How well do first-principles methods describe C8H5NO8U (C2/c)?

Volume. Calculations give 11.06 Å³/atom with r2SCAN+rVV10. Measurements give 11.72 Å³/atom (298 K, diffraction).